Simulation summary

- Sr3HfTi2O9 in P4/mmm, No. 123, (100) biaxial strain, ε = +0.5%: PBEsol harmonic mean of the directional hole effective masses 1.421 m_e, energy relative to the unstrained structure 0.670 meV per atom, ⟨σ∥⟩ (tension positive) 1.961 GPa
- ilmenite-type MnGeO3, at a pressure of 5 GPa: r2SCAN harmonic mean of the directional hole effective masses 2.565 m_e, largest local spin magnetic moment μ_spin 4.495 μB; vs measured: MnGeO3 (R-3) at ambient pressure: ordered moment 4.6 μB (for Mn, 4.2 K, time-of-flight neutron powder diffraction)